First-principles data

orthorhombic Fe<sub>2</sub>O<sub>12</sub>W<sub>3</sub> | r2SCAN+U | cell volume per atom: 17 A^3/atom
InNaO<sub>2</sub> [#166] | r2SCAN | cell volume per atom: 12 A^3/atom
Re2B3 [R-3m] | r2SCAN | cell volume per atom: 10 A^3/atom
FeMnOs<sub>3</sub> [#63] | r2SCAN | cell volume per atom: 13 A^3/atom
As<sub>2</sub>Ca<sub>3</sub>O<sub>8</sub> [#167] | r2SCAN | cell volume per atom: 13 A^3/atom
P<sub>3</sub>Sn [#166] | r2SCAN+rVV10 | cell volume per atom: 21 A^3/atom; vs experimental value: volume = 20.65 Å³/atom (diffraction)
La2RuSi3 [P6/mmm] | r2SCAN | cell volume per atom: 22 A^3/atom
CuHf<sub>2</sub>N<sub>4</sub>Sc [#164] | r2SCAN | cell volume per atom: 12 A^3/atom
FIrO<sub>15</sub>Pt<sub>7</sub> [#144] | B3LYP | cell volume per atom: 10 A^3/atom
V5Pt46Au12 [C2/m] | LDA | cell volume per atom: 15 A^3/atom
In2ZrN2 [P-3m1] | r2SCAN | cell volume per atom: 19 A^3/atom
YbPtCu4 [F-43m] | r2SCAN | cell volume per atom: 14 A^3/atom
As<sub>5</sub>Cd<sub>6</sub>Cl<sub>5</sub>Si<sub>2</sub> [#5] | r2SCAN | cell volume per atom: 26 A^3/atom
I<sub>2</sub>O<sub>12</sub>Zn<sub>5</sub> [#148] | r2SCAN | cell volume per atom: 11 A^3/atom
Pd4GaAl4 [R-3m] | PBEsol | cell volume per atom: 15 A^3/atom
Cu<sub>2</sub>O<sub>5</sub>Sc<sub>2</sub> [#33] | PBEsol | cell volume per atom: 11 A^3/atom; vs experimental value: volume = 11.26 Å³/atom (diffraction)